potassium iron oxide KFeO3 (#221), spins 120° spiral | DFT (PBEsol) | density of states within about 0.4 eV of the Fermi level 0.677 states/eV per atom | largest spin moment on one atom 2.232 μB
titanium vanadium tin sulfide TiVSn2S8 (#164), -1.2% biaxial strain in the (0001) plane | HLE17 | density of states within about 0.4 eV of the Fermi level 0.236 states/eV per atom | spin polarisation near the Fermi level 72.95 % | largest spin moment on one atom 1.918 μB
dicobalt boride (#140), spins ferromagnetic | DFT-LDA | density of states within about 0.4 eV of the Fermi level 1.148 states/eV per atom | spin polarisation near the Fermi level -40.88 % | largest spin moment on one atom 0.800 μB [measured: Co2B (tetragonal I4/mcm): ordered moment 0.76 μB (for Co, magnetization)]
Hf4NbS8Te2 (#156), -1% uniaxial strain along [11-20] | DFT-LDA | density of states within about 0.4 eV of the Fermi level 0.292 states/eV per atom
intermetallic AlMo (#12) | PBEsol+SOC | density of states within about 0.4 eV of the Fermi level 0.604 states/eV per atom
Sc4Mn4PbSi3 (I4mm), no spin | r2SCAN meta-GGA | density of states within about 0.4 eV of the Fermi level 0.800 states/eV per atom
MnGaGe (P4/nmm), no spin | r2SCAN meta-GGA | density of states within about 0.4 eV of the Fermi level 0.773 states/eV per atom
intermetallic InSnBi (#62) | r2SCAN meta-GGA | density of states within about 0.4 eV of the Fermi level 0.510 states/eV per atom
Co5Al7 (Amm2) | HSE12 | density of states within about 0.4 eV of the Fermi level 0.229 states/eV per atom | spin polarisation near the Fermi level -18.20 % | largest spin moment on one atom 1.738 μB
Ca4Ir4Ga2SiGe (#107) | MS-B86bl | density of states within about 0.4 eV of the Fermi level 0.409 states/eV per atom
intermetallic Fe3Co2PdNi6 (#6) | DFT-LDA | density of states within about 0.4 eV of the Fermi level 1.205 states/eV per atom | spin polarisation near the Fermi level -33.54 % | largest spin moment on one atom 2.646 μB
PtCo5Al6 (Cmmm), on the lattice of PtRu5Al6 | r2SCAN meta-GGA | density of states within about 0.4 eV of the Fermi level 0.496 states/eV per atom | spin polarisation near the Fermi level -4.09 % | largest spin moment on one atom 0.982 μB
MnFe8Pt3 (P2/m) | r2SCAN meta-GGA (remark: not the ground state; doubtful: it relaxed to a cell whose proportions differ from the given one's by over 8%) | density of states within about 0.4 eV of the Fermi level 0.621 states/eV per atom | spin polarisation near the Fermi level -58.27 % | shear modulus (Hill average) 50.11 GPa | Young's modulus (Hill average) 137.3 GPa | largest spin moment on one atom 3.806 μB | Poisson's ratio (Hill average) 0.370
Ba3SrNi2As2O12 (#115) | DFT (PBEsol) | density of states within about 0.4 eV of the Fermi level 0.672 states/eV per atom
zirconium tungsten titanium carbide Zr2WTi2C5 (#166), R-3m order with 0% unlike pairs | r2SCAN+SOC | density of states within about 0.4 eV of the Fermi level 0.224 states/eV per atom
nickel platinum telluride NiPtTe10 (#12), +2% biaxial strain in the (001) plane | r2SCAN meta-GGA | density of states within about 0.4 eV of the Fermi level 0.402 states/eV per atom | energy relative to the unstrained cell 6.234 meV/atom | mean in-plane stress, positive in tension 1.604 GPa
intermetallic AmBi (#166) | DFT-LDA | density of states within about 0.4 eV of the Fermi level 2.314 states/eV per atom | largest spin moment on one atom 6.251 μB
lutetium dodecaboride (#225) | SCAN+rVV10 | density of states within about 0.4 eV of the Fermi level 0.071 states/eV per atom
intermetallic Ti5TaRu6 (#65), -2% biaxial strain in the (100) plane | AM05 | density of states within about 0.4 eV of the Fermi level 0.483 states/eV per atom
intermetallic MnFe2Pd2Ni7 (#25), -1.5% biaxial strain in the (001) plane | vdW-DF | density of states within about 0.4 eV of the Fermi level 0.807 states/eV per atom | spin polarisation near the Fermi level -42.56 % | largest spin moment on one atom 3.408 μB
LuFeNO (#123), spins 90° spiral | rev-vdW-DF2 | density of states within about 0.4 eV of the Fermi level 0.639 states/eV per atom | largest spin moment on one atom 3.327 μB | energy relative to the parallel start -13.42 meV per Fe atom
intermetallic Mn2Mo (#194) | DFT (PBEsol) (remark: doubtful: the average over energy may be far from the value at the Fermi level itself, and can even change the other way) | density of states within about 0.4 eV of the Fermi level 1.255 states/eV per atom
gold indium antimonide Au3InSb2 (#63), +1% uniaxial strain along [100] | BLYP | density of states within about 0.4 eV of the Fermi level 0.378 states/eV per atom
iron platinum palladium arsenide FePt4PdAs (#123), on the lattice of FePt4PdP | N12 | density of states within about 0.4 eV of the Fermi level 0.586 states/eV per atom | largest spin moment on one atom 3.173 μB